Relaxed structures from a DFT study of Bi on Ge's site in GeO2 (P3121)

They can include metastable forms and reference structures, such as a clean host or a free molecule. Learned potentials proposed many of the starting structures, and made any amorphous part.

A periodic cell (BiGe23O48, charge +1), relaxed in DD-RSH-CAM with forces of up to 0.19 eV/Å left:
72
Lattice="-4.9875 -8.6387 0 -9.9751 0 0 0 0 -11.3487" pbc="T T T"
Ge -11.093 -2.014 -11.336
O -6.641 -0.428 -10.99
O -4.304 -4.659 -10.858
O -9.219 -4.804 -10.78
O -1.686 -0.499 -10.774
O -13.877 -7.192 -10.063
O -8.678 -7.38 -10.015
O -11.223 -3.111 -10.012
O -6.212 -2.933 -10
Bi -12.73 -8.63 -9.455
Ge -7.657 -8.637 -9.457
Ge -10.223 -4.384 -9.458
Ge -5.236 -4.25 -9.459
O -11.192 -5.706 -8.914
O -6.23 -5.527 -8.905
O -3.69 -1.255 -8.898
O -8.884 -1.434 -8.85
O -6.669 -8.138 -8.142
O -9.293 -3.97 -8.062
O -4.231 -3.832 -8.138
O -11.622 -8.206 -7.922
Ge -6.098 -6.624 -7.58
Ge -3.627 -2.333 -7.564
Ge -11.032 -6.62 -7.465
Ge -8.682 -2.498 -7.459
O -4.461 -6.864 -7.085
O -9.427 -6.862 -6.968
O -7.033 -2.579 -7.028
O -2.03 -2.583 -6.999
O -11.975 -6.017 -6.179
O -6.945 -6.035 -6.203
O -4.544 -1.721 -6.248
O -9.52 -1.811 -6.145
Ge -3.626 -6.28 -5.687
Ge -6.136 -1.967 -5.676
Ge -8.543 -6.248 -5.621
Ge -1.176 -1.989 -5.632
O -4.251 -4.781 -5.152
O -9.195 -4.752 -5.096
O -6.761 -0.474 -5.12
O -1.745 -0.459 -5.128
O -13.721 -7.376 -4.372
O -8.672 -7.332 -4.298
O -11.24 -3.066 -4.301
O -6.212 -3.041 -4.344
Ge -10.201 -4.319 -3.763
Ge -5.214 -4.324 -3.806
Ge -7.733 -0.001 -3.784
Ge -2.708 -0.002 -3.782
O -6.253 -5.578 -3.27
O -3.688 -1.307 -3.265
O -11.198 -5.602 -3.225
O -8.733 -1.265 -3.198
O -4.213 -3.889 -2.47
O -11.751 -8.166 -2.446
O -6.732 -8.184 -2.436
O -9.242 -3.86 -2.415
Ge -11.125 -6.674 -1.891
Ge -6.165 -6.652 -1.936
Ge -8.619 -2.36 -1.881
Ge -3.565 -2.392 -1.943
O -4.534 -6.826 -1.421
O -6.994 -2.621 -1.384
O -1.967 -2.606 -1.361
O -9.533 -6.921 -1.316
O -7.019 -6.057 -0.569
O -4.449 -1.778 -0.596
O -12.021 -6.061 -0.539
O -9.458 -1.775 -0.486
Ge -3.696 -6.133 -0.111
Ge -6.054 -2.015 -0.098
Ge -8.616 -6.304 -0.003

A periodic cell (BiGe23O48, net moment 1 μB), relaxed in DD-RSH-CAM:
72
Lattice="-4.9875 -8.6387 0 -9.9751 0 0 0 0 -11.3487" pbc="T T T"
Ge -11.074 -2.075 -11.304
O -6.645 -0.358 -11.053
O -4.345 -4.561 -10.934
O -1.648 -0.548 -10.755
O -9.209 -4.823 -10.742
O -14.022 -7.056 -10.065
O -8.633 -7.395 -10.033
O -11.249 -3.198 -10.009
O -6.207 -2.859 -10.013
Ge -7.611 -8.637 -9.456
Ge -5.244 -4.189 -9.505
Bi -12.838 -8.613 -9.445
Ge -10.233 -4.448 -9.413
O -11.187 -5.785 -8.898
O -6.259 -5.439 -8.905
O -8.989 -1.57 -8.865
O -3.645 -1.239 -8.878
O -6.627 -8.09 -8.162
O -4.216 -3.816 -8.178
O -9.334 -4.065 -7.99
O -11.604 -8.286 -7.841
Ge -6.076 -6.563 -7.612
Ge -3.626 -2.332 -7.562
Ge -8.713 -2.548 -7.477
Ge -11.028 -6.721 -7.448
O -4.449 -6.808 -7.099
O -9.4 -6.881 -6.958
O -7.061 -2.642 -7.018
O -2.04 -2.596 -6.971
O -4.565 -1.73 -6.259
O -11.942 -6.031 -6.164
O -6.926 -6.023 -6.212
O -9.504 -1.879 -6.108
Ge -13.575 -6.269 -5.696
Ge -6.168 -1.971 -5.705
Ge -8.523 -6.245 -5.631
Ge -11.136 -2.016 -5.614
O -9.176 -4.761 -5.075
O -4.222 -4.771 -5.15
O -6.773 -0.488 -5.106
O -1.717 -0.475 -5.121
O -13.737 -7.384 -4.396
O -6.204 -3.032 -4.355
O -8.636 -7.332 -4.304
O -11.243 -3.088 -4.279
Ge -5.203 -4.308 -3.818
Ge -7.753 -0.002 -3.783
Ge -2.682 -0.004 -3.784
Ge -10.189 -4.335 -3.75
O -6.259 -5.555 -3.296
O -3.653 -1.31 -3.262
O -11.19 -5.611 -3.212
O -8.751 -1.259 -3.177
O -11.769 -8.153 -2.455
O -4.198 -3.879 -2.488
O -6.706 -8.169 -2.445
O -9.215 -3.87 -2.415
Ge -6.155 -6.625 -1.959
Ge -11.16 -6.67 -1.86
Ge -8.596 -2.37 -1.871
Ge -3.552 -2.392 -1.93
O -4.52 -6.754 -1.472
O -6.965 -2.607 -1.397
O -9.558 -6.915 -1.304
O -1.955 -2.62 -1.349
O -7.033 -6.044 -0.601
O -4.433 -1.75 -0.608
O -12.055 -6.002 -0.546
O -9.45 -1.83 -0.473
Ge -3.737 -6.081 -0.101
Ge -6.058 -1.916 -0.108
Ge -8.617 -6.307 -0.005

A periodic cell (BiGe23O48, charge -1), relaxed in DD-RSH-CAM with forces of up to 0.29 eV/Å left:
72
Lattice="-4.9875 -8.6387 0 -9.9751 0 0 0 0 -11.3487" pbc="T T T"
Ge -8.592 -6.259 -11.339
O -4.289 -4.678 -10.907
O -6.871 -0.453 -10.881
O -9.118 -4.734 -10.783
O -1.718 -0.449 -10.796
O -11.417 -3.23 -10.377
O -8.662 -7.323 -9.993
O -13.898 -7.209 -10.022
O -6.181 -2.947 -10.047
Ge -10.189 -4.136 -9.576
Ge -7.646 -8.584 -9.451
Ge -5.21 -4.259 -9.521
Bi -8.119 -0.263 -9.255
O -6.203 -5.503 -8.882
O -3.648 -1.23 -8.914
O -11.006 -5.368 -8.74
O -9.35 -2.87 -8.75
O -6.569 -8.13 -8.197
O -11.632 -8.024 -8.187
O -4.225 -3.812 -8.183
Ge -6.028 -6.615 -7.573
Ge -3.625 -2.323 -7.596
Ge -10.965 -6.61 -7.54
O -8.654 -4.805 -7.185
Ge -8.659 -3.128 -7.173
O -4.383 -6.859 -7.106
O -7.08 -2.412 -7.118
O -2.047 -2.597 -7.002
O -9.485 -7.092 -6.84
O -4.545 -1.704 -6.29
O -11.908 -5.983 -6.211
O -6.803 -6.216 -6.11
O -9.516 -2.07 -6.104
Ge -8.531 -6.038 -5.81
Ge -6.153 -1.901 -5.752
Ge -13.518 -6.257 -5.721
Ge -11.16 -2.07 -5.608
O -4.206 -4.77 -5.175
O -1.686 -0.511 -5.134
O -6.739 -0.436 -5.108
O -9.081 -4.701 -4.8
O -6.254 -3.062 -4.49
O -13.679 -7.345 -4.39
O -8.59 -7.162 -4.404
O -11.356 -3.157 -4.297
Ge -7.697 -8.494 -3.902
Ge -5.213 -4.277 -3.876
Ge -12.705 -8.614 -3.777
Ge -10.266 -4.329 -3.656
O -3.802 -1.083 -3.356
O -6.215 -5.5 -3.24
O -8.727 -1.247 -3.212
O -11.262 -5.623 -3.149
O -4.257 -3.706 -2.572
O -6.704 -8.121 -2.529
O -11.741 -8.19 -2.417
O -9.446 -3.757 -2.256
Ge -6.116 -6.624 -1.952
Ge -3.694 -2.18 -2.047
Ge -11.138 -6.699 -1.822
Ge -8.662 -2.296 -1.848
O -2.058 -2.336 -1.565
O -4.49 -6.803 -1.436
O -7.048 -2.599 -1.366
O -9.518 -6.887 -1.296
O -4.556 -1.639 -0.66
O -6.993 -6.071 -0.577
O -12.01 -6.069 -0.487
O -9.536 -1.665 -0.497
Ge -6.148 -1.893 -0.066
Ge -1.225 -1.938 -0.13
Ge -3.682 -6.223 -0.023
